GGA-PBEsol run on Sc2Se2Te, sheet, +2.4% biaxial strain in its plane finished: mean nearest-neighbour distance = 2.698 angstrom, height difference Δz between the highest and lowest atoms = 6.274 angstrom, minimum first-shell distance around Se = 2.616 angstrom, distance from selenium to the furthest atom in its first coordination sphere = 2.616 angstrom
PET-MAD-S 1.6 (machine-learned potential) run on ordered SnSe0.5Te1.5, ultrathin sheet finished: enthalpy of formation = -0.11 eV per atom
MEAM (force field) run on Fe7Co6Ni [P2/m] finished: lowest q = 0 optical phonon frequency ν_opt (minus sign if imaginary) = 88.45 cm-1
PBE0@PBE run on LaLuO2S [P3m1, No. 156] finished: theoretical smallest direct gap = 5.012 eV
GGA-PBE run on AlFeLa2O6 [P4/mmm, No. 123] finished: enthalpy of formation = -2.83 eV per atom
GGA-PBE run on BrCaCl [P2/m, No. 10], ε_biax = +2.4% in the (001) plane finished: average high-frequency dielectric constant = 3.031, direction-averaged n(0) = 1.741
GGA-PBEsol run on ordered InTe0.5S0.5 [Fmmm, No. 69], ε_biax = +0.8% in the (001) plane finished: V/N = 28.0 A^3/atom
PBE+D3(BJ) run on Al4SSeTe2 [P3m1, No. 156], using the Ga4Te2SeS cell parameters finished: C33 = 41.14 GPa, C44 = 13.24 GPa
PET-MAD-S 1.6 (machine-learned potential) run on Mo2ScV [P2/m, No. 10], ε_biax = +1.5% in the (010) plane (remark: without LO-TO splitting) finished: highest Γ-point phonon frequency = 297 cm-1
PBE+D3(BJ) run on SbNbS4 [I-4] finished: theoretical smallest direct gap = 0.628 eV
PBE+D3(BJ) run on 3C-CSi, ε_biax = +1% in the (001) plane finished: V/N = 10.5 A^3/atom [lab value: unstrained CSi (F-43m): volume 10.35 Å³/atom (diffraction)]
PET-OMAD-S+D3(BJ) (machine-learned potential) run on cubic SZn finished: Voigt–Reuss–Hill shear modulus = 33.04 GPa, Hill Young's modulus EH = 87.31 GPa, C11 = 107.3 GPa, C12 = 68.49 GPa, C44 = 47.20 GPa [lab value: shear modulus 31.8 GPa (β, polycrystal), Young's modulus 74 GPa (polycrystal, standard CVD), C11 104.6 GPa (zincblende, 300 K), C12 64.6 GPa (sphalerite, single crystal, 298 K), C44 46.1 GPa (at room temperature, on a single crystal)]